Computed values

Formula	Space group	Case	Functional	Cell volume per atom [Å3/atom]	observed
Cr3GaC2	P63/mmc	-	GAM	10.6	-
YAlO2S	P4mm	-2.4% (001) biaxial strain	SevenNet-l3i5 (machine-learned potential)	14.3	-
corundum-type V2O3	R-3c	+0.5% biaxial strain in the (11-20) plane	MS-B86bl	10.3	unstrained V2O3 (R-3c): volume = 9.86 Å³/atom (diffraction)
HgIn4As4Te	R3m	-	SOGGA	29.1	-